DFT results

formula & symmetry & functional & volume [Å³/atom] & measured \\
\hline
Li2Fe2O(PO4)2F & P1 & r2SCAN+U & 10.7 & - \\
Ca2EuRuO6 & Pc & r2SCAN & 12.9 & - \\
Na2BeS2 & Ibam & r2SCAN & 18.3 & - \\
Ca2Rh5B4 & Fmmm & r2SCAN & 13.6 & volume 13.54 Å³/atom (diffraction) \\
C12H32CuLi2O18 & P1 & r2SCAN+rVV10 & 7.9 & - \\
Ce3Ru2Au2Si4 & Immm & r2SCAN & 20.0 & - \\
La2Ir3CuSb4 & P-4m2 & r2SCAN & 22.0 & - \\
RbLaMgTe3 & Cmcm & r2SCAN+rVV10 & 37.8 & - \\
C10H10F2O6 & P-1 & r2SCAN+rVV10 & 9.1 & - \\
Ca12Ag6Al & Im-3 & r2SCAN & 30.4 & - \\
AgGa3(BO3)4 & R32 & r2SCAN & 9.6 & - \\
LiInNpBr6 & P-31c & r2SCAN+U & 34.8 & - \\
La2In & P-6m2 & r2SCAN & 33.3 & - \\
Sr2RhSn2 & C2/m & r2SCAN & 28.7 & - \\
Pd3In2Sb2 & P21/c & r2SCAN & 21.9 & - \\
CoNiCu & P3m1 & r2SCAN & 11.0 & - \\
Ca2ZrRh4As3 & P-4m2 & r2SCAN & 18.3 & - \\
Ca2Ag4Al3 & Cmce & r2SCAN & 20.1 & - \\
La2FeGa3 & P63/mmc & r2SCAN & 21.0 & - \\
Chevrel phase InMo6Se8 & R-3 & r2SCAN & 21.7 & - \\
C26H40FeN2O2 & P-1 & r2SCAN+rVV10 & 7.8 & - \\
Sc4CuAl12 & Im-3m & r2SCAN & 17.0 & - \\
Ca3Ac2Sb3O14 & C2/m & r2SCAN & 14.1 & - \\
TlAg2InCl6 & R3 & r2SCAN+rVV10 & 25.9 & - \\
Ti2SiN & P63/mmc & r2SCAN & 12.2 & - \\
ordered Rb0.5Na1.5AgAs & Pm & r2SCAN+rVV10 & 25.2 & - \\
RbTbO2 & R-3m & r2SCAN & 17.3 & - \\
MoNi6Pt & Fmmm & r2SCAN & 11.7 & - \\
Cs2LiScBr6 & R-3m & r2SCAN+rVV10 & 31.4 & - \\
ordered Mg0.25Zn1.75Ga3 & R-3 & r2SCAN & 17.4 & - \\
Ca3Ag2Sn3 & Cmcm & r2SCAN & 26.2 & - \\
Ba3Ag2Ge3 & Cmcm & r2SCAN & 29.8 & - \\